Calculations on a (11-20)-oriented Sr2RhZn surface in R3m, no. 160 (slab thickness = 4.3 Å) with r2SCAN+D3(BJ) (remark: doubtful) yield an electron work function of 2.7 eV.
With SCAN+rVV10, we obtain for Ge substituting for Al in YScPt4Al2 in P-6m2 (1 in 8) (remark: doubtful: it includes the strain energy of another functional's geometry) a substitutional energy of 0.9 eV.
With HSE06, we obtain for a N dopant on a S site (site 8 of 9) in a sheet of W2Mo3S9Se (5.56% N doping) (remark: doubtful) an electron work function of 5.7 eV.
With PBEsol, we obtain for a (11-20)-oriented Mg2HgZn2Se5 surface in R3m, no. 160 (slab thickness = 4.1 Å) an electron affinity χ of 3.7 eV.
With HSE12, we obtain for a (100)-oriented K3F2Br surface in Immm, no. 71 (slab thickness = 12.8 Å) (remark: doubtful: it includes the strain energy of another functional's geometry) a specific surface energy of 0.3 J m⁻².
With PBEsol, we obtain for a (110)-oriented rocksalt tin selenide surface in Fm-3m, no. 225 (slab thickness = 12.6 Å) an ionization energy of 4.5 eV. As measured, SnSe (orthorhombic (GeS-type, Pnma)) has an ionisation energy of 4.92 eV ((100) face, XPS secondary cut-off).
With PBEsol, we obtain for NiAuSn2 in Pmmn, no. 59 a Debye temperature from elastic constants of 195.4 K.
Calculations on a (100)-oriented CaBe2Ge2-type SrPd2Sb2 surface (slab thickness = 9.3 Å) with r2SCAN yield an electron work function of 4.0 eV.
Calculations on a neutral Sn-site vacancy in Sr5Ga2Sn in Fmmm, no. 69 (32-atom simulation cell) with r2SCAN+SOC yield a N(E) within ~0.4 eV of EF of 0.819 states/eV per atom.
Calculations on Pt substituting for B in cubic BAs in F-43m (1 in 27) with mBEEF (remark: doubtful) yield a total spin moment per cell of 0.173 μB and a highest spin magnetic moment among all atomic sites of 0.043 μB.
With HSE06, we obtain for Ga2AlAs3 in Cc, no. 9 a calculated width of the largest electronic gap close to EF of 1.764 eV and a calculated occupied-unoccupied gap of 1.764 eV.
With PBEsol, we obtain for the (100) surface of Ca2Pt2Ge in Fdd2 (7.3 Å film) an electron work function of 3.6 eV.
Calculations on Ag2AlGaSe4 in Pc with HSE06 yield a CBM effective mass of 0.15 m_0.
With PBEsol+DMFT, we obtain for a Cr dopant on a Ta site in tantalum tetratelluride (TaTe4) in Cccm, no. 66 (1 of 8 replaced) a long-time d-shell moment in the paramagnet (maximum over sites) of 0.899 μB and a highest instantaneous on-site magnetic moment of the d electrons of 2.179 μB.
With r2SCAN, we obtain for a Mn dopant on a Mo site (site 2 of 3) in TiMo3Ga2C2 in P3m1, no. 156 (1 of 12 replaced) a N(E) within ~0.4 eV of EF of 0.438 states/eV per atom, a spin polarization near the Fermi level of -6.95 %, a total spin moment per cell of 3.261 μB and a highest spin magnetic moment among all atomic sites of 3.131 μB.
Calculations on a N dopant on a B site in YRh3B2 in P6/mmm, no. 191 (1 of 12 replaced) with HSE06 yield a N(E) within ~0.4 eV of EF of 0.287 states/eV per atom.
With PBEsol, we obtain for CsLaTe2 in R-3m an enthalpy of formation of -1.5 eV/atom.
Calculations on a Hf dopant on a Ti site (3-fold site) in Ti8SiC3 in R-3m, no. 166 (1 of 16 replaced) with r2SCAN yield an a-axis lattice constant of 6.200 Å, a lattice constant c of 16.18 Å, an average distance from the dopant site to its 3 nearest neighbors of 2.278 Å and a volume change per atom of 0.971 %.
Calculations on the (010) surface plane of titanium orthosilicate (TiSiO4) in Cmmm, no. 65 (slab thickness = 12.6 Å) with r2SCAN yield an electron affinity χ of 6.5 eV.
Calculations on neutral antisite Ca on the Pd sublattice (site 2 of 2) in Ca5Pd2Ge in Fmmm, no. 69 (32-atom host supercell, chemical potentials taken from the elemental phases) with PET-OMat-S (machine-learned potential) (remark: doubtful: a label or description may not fit the structure that was computed) yield an E_form of 3.3 eV.
Calculations on a neutral Sb vacancy in Sc3Sb2S in P-3m1 (24-atom cell, from the pure elements) with r2SCAN yield an E_form of 3.1 eV.
With r2SCAN+rVV10, we obtain for a Cd dopant on a Ca site in Ca2MnPd3As4 in P-4m2, no. 115 (1 of 8 replaced) (remark: doubtful) a total spin moment per cell of 15.21 μB.
Calculations on a (100) film of NiSiSe (about 8 Å thick) with PBEsol yield an a-axis lattice constant of 5.598 Å, a b-axis length of 5.688 Å, an average distance from each atom to its closest neighbor of 2.233 Å and a thickness d from the bottommost to the topmost atom of 7.074 Å.
Calculations on NaAlSn2O6 in R3, no. 146 with PBEsol yield a Debye temperature from elastic constants of 569.9 K.
With PBEsol, we obtain for MgLaYAl in F-43m, no. 216 a N(E) within ~0.4 eV of EF of 0.704 states/eV per atom.
With SCAN+rVV10, we obtain for a Pt dopant on a W site in tungsten digermanide (WGe2) in I4/mmm, no. 139 (1 of 9 replaced) a N(E) within ~0.4 eV of EF of 0.262 states/eV per atom.
With r2SCAN, we obtain for Ti3VO8 in Immm a highest spin magnetic moment among all atomic sites of 0.972 μB and a ΔE_mix vs. P42/mnm VO2 and P42/mnm TiO2 of 16.97 meV atom⁻¹.
Calculations on a neutral Ti-site vacancy (site 2 of 2) in Zr2Ti4MoN7 in P-1, no. 2 (42-atom host supercell, chemical potentials taken from the elemental phases) with PET-MAD-S 1.6 (machine-learned potential) yield an E_form of 2.2 eV.
Calculations on Ru2BiO6 in P-31m, no. 162 with PBEsol (remark: without LO-TO splitting) yield a highest phonon wavenumber at q = 0 (without LO–TO splitting) of 590 cm-1.
Calculations on the (101) surface of AuAg2S2 in I4/mmm (10.8 Å film) with r2SCAN yield a specific surface energy of 0.4 J m⁻².
Calculations on a (11-20)-oriented NaLiZnTe2 surface in P3m1, no. 156 (slab thickness = 6.6 Å) with HSE06 yield an electron affinity χ of 2.9 eV.
Calculations on neutral antisite Pd on the Ag sublattice (next to 4 Ag and 8 Pd) in Pd6Ag5Sn in P2/m, no. 10 (24-atom simulation cell) with r2SCAN+D3(BJ) yield a N(E) within ~0.4 eV of EF of 0.335 states/eV per atom.